Computed values

Bi2ZnB2O7 [Pba2] | rev-vdW-DF2 | mean atomic volume: 12 Å^3/atom; vs expt.: volume = 12.13 Å³/atom (293 K, diffraction)
antifluorite Mg2Ge | AM05 | mean atomic volume: 22 Å^3/atom